Simulation summary

Sb (Pm-3m) by r2SCAN => volume 29.5 Å³/atom; vs expt.: volume = 31.55 Å³/atom (diffraction)
Sc2GaAlO6 (scandium gallium aluminum oxide) (P-6m2, hexagonal) by LDA (remark: without LO-TO splitting) => highest zone-center phonon frequency 764 cm-1
Mn-Ni compound MnNi (R-3m, rhombohedral), lattice parameters set to RuNi values by revTPSS => density of states within about 0.2 eV of the Fermi level 1.050 states/eV per atom, mean Fermi velocity 2.789 10⁵ m/s, spin polarisation near the Fermi level -24.35 %, largest spin moment on one atom 3.109 μB
YScGaN3 (yttrium scandium gallium nitride) (Cm, monoclinic), +3% isotropic strain within the (001) plane by PBEsol => volume 12.3 Å³/atom
Sr3VO4 (strontium vanadium oxide) (Pm-3m, cubic) by r2SCAN => formation energy -2.58 eV/atom
AsInS2Te (Imm2, orthorhombic), lattice parameters set to SbInS2Te values by PBE => mean distance to the nearest neighbour 2.513 Å, mean distance from the As site to its 4 nearest neighbours 2.618 Å
Li2NiW2O8 (lithium nickel tungsten oxide) (P-1, triclinic), -1% isotropic strain within the (010) plane by mBJ => net magnetic moment 0.15 μB/atom
GaTaC2 (gallium tantalum carbide) (R3m, rhombohedral) by MACE-MPA-0 (machine-learned potential) => shear modulus (Hill average) 57.75 GPa, Young's modulus (Hill average) 153.8 GPa, elastic constant C11 258.5 GPa, elastic constant C12 107.0 GPa, elastic constant C13 108.5 GPa, elastic constant C33 208.7 GPa
NbMo3S8 (niobium molybdenum sulfide) (P-6m2, hexagonal) by PET-MAD-S 1.6 (machine-learned potential) (remark: doubtful: it includes the strain energy of another functional's geometry) => formation energy -1.04 eV/atom
MnS2 (manganese sulfide) (R-3m, rhombohedral) by PET-OMat-S (machine-learned potential) (remark: doubtful: it includes the strain energy of another functional's geometry) => energy relative to the pyrite structure -70.28 meV/atom
La3YO6 (Pm), -1.5% biaxial strain in the (001) plane by r2SCAN => lattice constant a 5.954 Å, lattice constant b 3.820 Å, lattice constant c 6.820 Å, density 6.441 g/cm³, mean distance to the nearest neighbour 2.351 Å, shortest distance from Y to its first shell of neighbours 2.238 Å
In2AlN3 (indium aluminum nitride) (I-4m2, tetragonal) by GLLB-SC => calculated band gap 1.20 eV
NdS (neodymium sulfide) (Fm-3m, cubic), +1.2% uniaxial deformation along [001] by PBE => volume 24.4 Å³/atom; vs expt.: unstrained NdS (Fm-3m): volume = 23.16 Å³/atom (diffraction)
MgCdZnO3 (Cm) by MACE-MPA-0 (machine-learned potential) => shear modulus (Hill average) 32.68 GPa, Young's modulus (Hill average) 88.70 GPa
Cs2ZnSnI6 (P4/m) by PBEsol => mean electron effective mass 0.36 m_e
BN (F-43m, cubic), (111)-plane biaxial strain: +3%, cell clamped out of plane by CHGNet 0.3.0 (machine-learned potential) => energy relative to the unstrained cell 27.61 meV/atom, mean in-plane stress, positive in tension 23.74 GPa
β-InSe (P6_3/mmc, hexagonal), pressure: 2 GPa by PBE+D3(BJ) => bulk modulus 40 GPa; vs expt.: InSe (3-layer polytype, R3m): bulk modulus = 24 GPa (single crystal, single-crystal X-ray diffraction under pressure)
Au-In-Sn compound Au2In6Sn (P-3m1, trigonal), P-3m1 ordered phase, 17% dissimilar pairs by LAK (remark: doubtful: it includes the strain energy of another functional's geometry) => energy relative to the P-3m1 order with 33% unlike pairs -3.731 meV/atom
TiSe2, sheet by LDA => lowest optical phonon at the zone centre (negative if imaginary) 140.7 cm⁻¹
CaI2, sheet by PBE => ionization energy 6.57 eV
fcc Ir by r2SCAN => volume 14.3 Å³/atom; vs expt.: volume = 14.15 Å³/atom (diffraction)
B1 HgTe, starting from the halite prototype by PBE => longitudinal speed of sound in a polycrystal 2.743 km/s, transverse speed of sound in a polycrystal 1.370 km/s, elastic Debye temperature 148.3 K; vs expt.: HgTe (F-43m): longitudinal speed of sound = 2.76 km/s (298 K); HgTe (sphalerite, F-43m): Debye temperature = 141 K
Zr2CS2 (I4/mmm, tetragonal) by rVV10 => calculated band gap 0.00 eV
MnTaF6 (manganese tantalum fluoride) (P4_2/mcm, tetragonal) by PBE+U => largest spin moment on one atom 4.670 μB
ZB InAs, -2% isotropic strain within the (001) plane by PBE => volume 28.8 Å³/atom; vs expt.: unstrained InAs (F-43m): volume = 27.79 Å³/atom (diffraction)
BiPSeTe2 (R3m) by PBE+D3(BJ) => volume 27.0 Å³/atom
Sr2TiSnO6 (strontium titanium tin oxide) (I4/m, tetragonal), -1.5% isotropic strain within the (100) plane by PBEsol (remark: doubtful) => mean electron effective mass 0.68 m_e
baddeleyite TiO2, +0.8% isotropic strain within the (001) plane by PET-OMat-S (machine-learned potential) => energy relative to the unstrained cell 1.311 meV/atom, mean in-plane stress, positive in tension 2.568 GPa
Ba2MnFeO6 (P4/mmm), +3% biaxial strain in the (001) plane by HSE06 => calculated band gap 0.00 eV
Bi-IV (Cmce), +1.5% biaxial strain in the (100) plane by PET-OMat-S (machine-learned potential) => volume 32.7 Å³/atom; vs expt.: unstrained Bi (R-3m): volume = 35.38 Å³/atom (diffraction)
In2PAs (P-4m2, tetragonal) by SevenNet-l3i5+D3(BJ) (machine-learned potential) => volume 27.0 Å³/atom
Sn2N2S (Immm, orthorhombic) by PW91 (remark: doubtful) => density of states within about 0.2 eV of the Fermi level 0.010 states/eV per atom